In the lab, ScPt (Pm-3m) shows a formation enthalpy of -209.6 kJ/mol, or -1.086 eV/atom. At the PBEsol level, B2 ScPt [Pm-3m] shows a formation energy of -1.21 eV/atom.

At the r2SCAN+rVV10 level, SiTe [C2/m, no. 12] shows a formation energy of 0.04 eV/atom.

According to r2SCAN+rVV10, Hg3ZnAu8O16 [C2] has a formation energy of -0.40 eV/atom.

In experiments on SiO2 (phase not stated), the formation enthalpy is -910.7 kJ/mol (298 K). According to r2SCAN, high quartz (SiO2) has a formation energy of -3.01 eV/atom.

At the r2SCAN+rVV10 level, LaOI [Imm2, no. 44] shows a formation energy of -3.02 eV/atom.

At the SCAN level, Sc3Os4Sn [Im-3m, no. 229] shows a formation energy of -0.31 eV/atom.

Experimentally, Cu2O (cuprite, Pn-3m) has a formation enthalpy of -168.6 kJ/mol (298 K). According to r2SCAN, Cu2O [P6_422, no. 181] has a formation energy of -0.23 eV/atom.

At the r2SCAN level, V4CrRu [Cmmm] shows a formation energy of -0.23 eV/atom.

At the r2SCAN+rVV10 level, MgMnS2 [Pmn21] shows a formation energy of -1.33 eV/atom.

According to r2SCAN+rVV10, Ge4Te3S [R-3m, no. 166] has a formation energy of -0.10 eV/atom.

At the r2SCAN level, Ni2AsSe [P-6m2, no. 187] shows a formation energy of -0.27 eV/atom.

At the r2SCAN level, Ti4CAs3 [P6_3/mmc, no. 194] shows a formation energy of -0.96 eV/atom.